PBEsol gives Hf2ZrNb2N5 in Immm, no. 71 a crystal density of 10.55 g/cm^3, a mean nearest-neighbour distance of 2.213 angstrom, a unit cell dimension a of 3.149 angstrom, a lattice constant b of 4.452 angstrom, a unit-cell parameter c of 15.81 angstrom and an average distance from the Zr site to its 6 nearest neighbors of 2.241 angstrom.
PBE gives Ba2OTe in R-3m, no. 166 ((11-20) plane strained biaxially by -0.75%) a minimum optical phonon frequency ω_min at the Γ point (imaginary modes negative) of -50.27 cm-1.
PBE gives HfTi3Si8 in Imm2 a formation energy per atom of -0.55 eV/atom.
PBEsol predicts that ordered Sn0.5Si1.5GeC in P3m1, no. 156 has a minimum optical phonon frequency ω_min at the Γ point (imaginary modes negative) of 56.30 cm-1.
PBE+D4 predicts that ordered Li0.8Na0.2F in I4/mmm, no. 139 (strained +3.38% in shear between [001] and [100]) has an electron band mass of 0.83 m_e.
BLYP predicts that ordered CdSn0.5Ge0.5O3 in R3, no. 146 (at a pressure of 16 GPa) has a calculated Eg^dir of 1.430 eV.
PBEsol gives ordered NbAs0.25P0.75 in C2, no. 5 a unit cell dimension a of 4.738 angstrom, a lattice constant b of 11.36 angstrom, a unit-cell parameter c of 4.737 angstrom, a crystal density of 7.028 g/cm^3, a mean nearest-neighbour distance of 2.525 angstrom and a conventional-cell β of 90.45 °.
PBE predicts that dyscrasite (Ag3Sb) in Pmm2, no. 25 (+1.6% [100] uniaxial strain) has a N(E) within ~0.2 eV of EF of 0.292 states/eV per atom and a Fermi velocity averaged over the Fermi surface of 8.875 10⁵ m/s.
PBE gives FePtPdNi in P2/m, no. 10 (+1.5% [100] uniaxial strain) a total magnetic moment per atom of 1.14 Bohr magnetons per atom.
PW91 gives fcc hafnium a calculated electronic band gap of 0.00 eV. In experiments on Hf (P63/mmc), the band gap is 0 eV (a metal, no gap).
LDA predicts that fcc iridium ((111) plane strained biaxially by +0.75%) has a mean atomic volume of 14.1 A^3/atom. Experiment gives unstrained Ir (Fm-3m) a volume of 14.15 Å³/atom (diffraction).
PBEsol gives NbW4 in Fmmm, no. 69 a largest Nb–ligand distance in the first coordination shell of 2.798 angstrom.
r2SCAN gives TaNbN in Cm, no. 8 (-0.8% [100] uniaxial strain) a unit cell dimension a of 5.257 angstrom, a lattice constant b of 9.197 angstrom, a unit-cell parameter c of 4.970 angstrom, a crystal density of 11.94 g/cm^3, a mean nearest-neighbour distance of 2.148 angstrom and a min. Ta–1NN distance of 2.130 angstrom.
PBE+D3(BJ) gives ordered W0.5Mo0.5S1.5Se0.5 in P3m1, no. 156 a unit cell dimension a of 3.180 angstrom, a unit-cell parameter c of 12.26 angstrom, a crystal density of 7.036 g/cm^3 and a mean nearest-neighbour distance of 2.425 angstrom.
PET-OMat-S (machine-learned potential) gives CeLaCo2Si2 in P4mm, no. 99 (+1% (001) biaxial strain, out-of-plane dimension fixed) an E(ε) − E(0) of 2.595 meV/atom and an average in-plane stress (σxx + σyy)/2 (tensile > 0) of 2.032 GPa.
r2SCAN gives zinc-blende CdSe in F-43m a compression modulus of 52 GPa. In experiments on CdSe (wurtzite, P63mc), the bulk modulus is 53.7 GPa.
rev-vdW-DF2 gives molybdenum phosphide in P63/mmc, no. 194 ((0001) plane strained biaxially by +1%) a density of states at the Fermi level of 0.446 states/eV per atom, a Fermi velocity averaged over the Fermi surface of 5.761 10⁵ m/s, an E(ε) − E(0) of 3.156 meV/atom and an average in-plane stress (σxx + σyy)/2 (tensile > 0) of 3.455 GPa.
PBEsol predicts that ScIn2GaO6 in R3, no. 146 ((10-10) plane strained biaxially by +3%) has an average in-plane stress (σxx + σyy)/2 (tensile > 0) of 7.397 GPa.
GFN1-xTB (tight binding) predicts that 4H-silicon carbide in P63mc, no. 186 ((0001) plane strained biaxially by -1%) has a mean atomic volume of 11.1 A^3/atom. In experiments on unstrained SiC (R3m), the volume is 10.36 Å³/atom (diffraction).
PBE predicts that Ti2PN in P4/mmm, no. 123 (at a pressure of 9 GPa) has a unit cell dimension a of 3.243 angstrom, a unit-cell parameter c of 4.606 angstrom, a crystal density of 4.823 g/cm^3, a mean nearest-neighbour distance of 2.293 angstrom, a min. Ti–1NN distance of 2.293 angstrom and a largest Ti–ligand distance in the first coordination shell of 2.303 angstrom.
PBEsol gives Ba3HfPb2O9 in Amm2 a crystal density of 8.345 g/cm^3, a mean nearest-neighbour distance of 2.270 angstrom, a unit cell dimension a of 4.246 angstrom, a lattice constant b of 17.98 angstrom, a unit-cell parameter c of 5.988 angstrom and an average distance from the Pb site to its 6 nearest neighbors of 2.143 angstrom.
SevenNet-0 (machine-learned potential) gives ScPb2TaO6 in Pmm2, no. 25 a mean atomic volume of 14.2 A^3/atom.
rev-vdW-DF2 predicts that VZrSe4 in P-6m2 has a mean atomic volume of 22.6 A^3/atom.
PET-OMat-S (machine-learned potential) gives VCr3N4 in Pmmm (remark: not the ground state) a compression modulus of 279 GPa.
PBEsol gives LiMgH2 in P4/mmm, no. 123 a mean atomic volume of 11.8 A^3/atom.
PET-OMat-S (machine-learned potential) gives Ba2TiVS6 in P-3m1, no. 164 a mean atomic volume of 22.7 A^3/atom.
PBE gives MgAl2O4 in Pnma a crystal density of 3.632 g/cm^3, a mean nearest-neighbour distance of 1.871 angstrom, a unit cell dimension a of 9.215 angstrom, a lattice constant b of 5.748 angstrom, a unit-cell parameter c of 4.911 angstrom and an average distance from the Mg site to its 4 nearest neighbors of 2.004 angstrom. Measurements on MgAl2O4 (spinel, Fd-3m) find a density of 3.583 g/cm³ (at STP).
PBE gives SrScIr4 in F-43m (+1.5% biaxial strain in the (001) plane) a N(E) within ~0.2 eV of EF of 0.863 states/eV per atom.
LDA gives manganese aluminum in Pm-3m, no. 221 (lattice fixed to that of MnRh) a N(E) within ~0.2 eV of EF of 1.104 states/eV per atom, a Fermi velocity averaged over the Fermi surface of 2.568 10⁵ m/s, a degree of spin polarisation around EF of -81.51 % and a largest atomic spin magnetic moment of 1.781 Bohr magnetons. As measured, unstrained MnAl (τ, P4/mmm) has an ordered moment of 1.94 μB (for Mn).
r2SCAN gives ThZnSe3 in Cmcm, no. 63 a harmonic mean of the directional hole effective masses of 0.320 m_e.
PET-OMAD-S (machine-learned potential) predicts that AuCuSn2 in P-3m1, no. 164 has a modulus of rigidity (Hill average) of 28.22 GPa, an aggregate Young's modulus Y (VRH) of 76.22 GPa, an elastic constant C11 of 110.9 GPa, an elastic constant C12 of 72.55 GPa, an elastic constant C13 of 62.44 GPa and an elastic constant C33 of 152.0 GPa.
r2SCAN predicts that ordered Si0.5Ge0.5O2 in F-43m, no. 216 has a crystal density of 2.431 g/cm^3 and a mean nearest-neighbour distance of 1.623 angstrom.